DFT results

At the HSE06@PBE level, the (10-10) surface of Cs2ZrF6 [P-3m1] (5.4 Å film) shows a theoretical bandgap of 8.36 eV.

As measured, ZnTe (P63mc) has a band gap of 2.3 eV (nanostructure, micro-photoluminescence of single nanowires at room temperature). According to HSE06@PBE, hexagonal zinc telluride [P6_3mc] has a theoretical bandgap of 2.42 eV.

At the HSE06@PBE level, Cd3SSeTe(010) surface [Cm] (6.5 Å thin film) shows a theoretical bandgap of 2.37 eV.

According to PW91, CoFe2O4 [Fd-3m] has a theoretical bandgap of 0.00 eV.

According to r2SCAN meta-GGA, Zr2BC2 [Fmmm] has a theoretical bandgap of 0.00 eV.

At the r2SCAN+rVV10 level, the (010) surface of TaVO5 [P21/m] (9.3 Å film) shows a theoretical bandgap of 1.48 eV.

At the HSEsol level, ordered AlP0.25As0.5Sb0.25 [R3m] shows a theoretical bandgap of 1.11 eV.

Measurements on InGaS3 (P61) find a band gap of 2.73 eV (imaging spectroscopic ellipsometry). According to PBE0@PBE, InGaS3 [R3c] has a theoretical bandgap of 1.94 eV.

Experiment gives bulk Ag (phase not stated) a band gap of 0 eV (a metal, no gap). According to DFT (PBE), 2H-silver(10-10) surface (4.9 Å thin film) has a theoretical bandgap of 0.00 eV.

According to HSE06 hybrid DFT, ordered Ga0.5Al0.5As0.5Sb0.5(11-20) surface [P3m1] (6.3 Å thin film) has a theoretical bandgap of 1.08 eV.

According to LDA+SOC, an ultrathin sheet of HfSTe [P3m1] (3L) has a theoretical bandgap of 0.00 eV.

At the HSE06 hybrid DFT level, the (11-20) surface of Al2PAs [P3m1] (11.8 Å film) shows a theoretical bandgap of 2.30 eV.

According to PBE0@PBE, the (010) surface of InGa5As6 [Cm] (18.2 Å film) has a theoretical bandgap of 1.97 eV.

At the PBEsol+D3 level, orthorhombic barium chloride(001) surface (4.7 Å thin film) shows a theoretical bandgap of 5.70 eV.

According to HSE06@PBE, RbLaO2(11-20) surface [R-3m] (5.6 Å thin film) has a theoretical bandgap of 2.68 eV.

At the DFT (PBEsol) level, ordered K2NaAlAs0.5P1.5 [Cm] shows a theoretical bandgap of 1.28 eV.

At the rev-vdW-DF2 level, ordered GeS0.25Se0.25Te0.5 [Pm] shows a theoretical bandgap of 0.53 eV.

According to DFT-LDA, ordered Mg0.5Zn0.5Rh2O4 [F-43m] has a theoretical bandgap of 0.82 eV.

At the HSE06 hybrid DFT level, PbLi2Sn [Fm-3m] shows a theoretical bandgap of 0.00 eV.

Experiment gives bulk AgCl (Fm-3m) a band gap of 3.2 eV (298 K). At the HSE06@PBE level, the (10-10) surface of AgCl (silver chloride) [P6_3mc] (14.5 Å thin film) shows a theoretical bandgap of 2.75 eV.

In the lab, bulk LiCl (Fm-3m) shows a band gap of 9.5 eV (approximate, exciton absorption not clearly separated, optical absorption). According to DFT-LDA, B1 lithium chloride(001) surface (12.8 Å thin film) has a theoretical bandgap of 5.88 eV.

In experiments on SnSSe (alloy, P-3m1), the band gap is 1.59 eV (nanostructure, diffuse reflectance). At the PBE0@PBE level, an ultrathin sheet of SnSSe [P3m1] (2L) shows a theoretical bandgap of 2.17 eV.

According to revTPSS, Ba4ZrSnHf2O12 [I4/mmm] has a theoretical bandgap of 3.78 eV.

At the DFT-LDA level, VOBr [Pmmn] shows a theoretical bandgap of 0.00 eV.

At the PBE0@PBE level, an ultrathin sheet of ordered InSe0.5S0.5 [R3m] (1 ML) shows a theoretical bandgap of 3.15 eV.

Experiment gives GaAlO3 (alloy, R-3c) a band gap of 6.45 eV (film, XPS energy-loss onset). According to DFT (PBE), monoclinic GaAlO3 [C2/m] has a theoretical bandgap of 3.27 eV.

According to HSE06 hybrid DFT, a (001) film of GeO2 (about 9 Å thick, with Se for the outermost O) has a theoretical bandgap of 2.33 eV.

At the HSE06 hybrid DFT level, ordered In0.5Ga0.5Se0.5Te0.5 [R3m] (remark: doubtful: the step to a band edge, which was taken from another method's bands, may not hold here) shows a theoretical bandgap of 0.44 eV.

According to HSE06@PBE, PbSnI6 [R3] has a theoretical bandgap of 1.32 eV.

According to DFT (PBE), ScInAlN3 [P3m1] has a theoretical bandgap of 1.68 eV.

At the DFT (PBEsol) level, YScInN3 [Imm2] shows a theoretical bandgap of 1.11 eV.

According to HSE06@PBE, a (001)-cut slab of Na3PS4 (sodium thiophosphate) (about 14 Å thick, orientation given in the ordered crystal's axes, with selenium in place of the outermost sulfur) has a theoretical bandgap of 3.23 eV.